Calculated properties

formula; symmetry; system; theory; volume [Å³ per atom]; observed
TiF2 (titanium fluoride); Fm-3m; -; PBEsol; 11; volume 11.42 Å³/atom (diffraction)
cubic BAs; F-43m; at 16 GPa; GFN1-xTB (tight binding); 12; BAs (F-43m) at ambient pressure: volume 13.63 Å³/atom (diffraction)
NaTiS2 (sodium titanium sulfide); R-3m; -; PBEsol; 17; volume 17.87 Å³/atom (diffraction)
C2SiTi; R3m; -; rev-vdW-DF2; 12; -
β-Sn; I41/amd; at 2 GPa; PBEsol; 26; Sn (I41/amd) at ambient pressure: volume 27.06 Å³/atom (298 K, diffraction)
Al2As2InP; I-4m2; -; PBEsol; 24; -
fluorite CdF2; Fm-3m; -; LDA; 13; volume 13.03 Å³/atom (diffraction)
211 MAX phase AlCV2; -; external pressure of 9 GPa; LDA; 11; -
zinc-blende ZnSe; F-43m; -; PBEsol+SOC; 22; volume 22.76 Å³/atom (diffraction)
intermetallic Ag2In3; P-3m1; -; PBEsol; 22; -
antifluorite Na2S; Fm-3m; -; PBE; 23; volume 23.39 Å³/atom (diffraction)
Hf; Fm-3m; -; PBE; 23; Hf (P63/mmc): volume 22.38 Å³/atom (diffraction)
pyrite FeS2; -; external pressure of 15 GPa; PBE; 12; FeS2 (Pa-3) at ambient pressure: volume 13.24 Å³/atom (diffraction)
ordered W0.875Mo0.125; P-4m2; -; PBE; 16; -
ordered Sc0.5In0.5N; P4/mmm; (001) in-plane biaxial strain of -3%; PET-OMat-S (machine-learned potential); 12; -
intermetallic Nb3Ir; Pm-3n; -; PBEsol; 17; volume 16.89 Å³/atom (diffraction)
YScAlN3; P3m1; -; PBEsol; 11; -
CMoSiW; Pmm2; -; PBEsol; 13; -
NbO (niobium oxide); Pm-3m; external pressure of 1.5 GPa; PET-OMAD-S (machine-learned potential); 12; NbO (Pm-3m) at ambient pressure: volume 12.44 Å³/atom (diffraction)
L12 GeNi3; -; external pressure of 8 GPa; r²SCAN; 11; -
scheelite O4SrW; I4_1/a; -; LDA; 14; -
LiF (lithium fluoride); -; external pressure of 20 GPa; PBE; 7; LiF (Fm-3m) at ambient pressure: volume 8.17 Å³/atom (diffraction)
tetragonal GeO2; -; -; PBE; 10; volume 9.20 Å³/atom (diffraction)
CN2NbW2; P-6m2; -; PBE; 11; -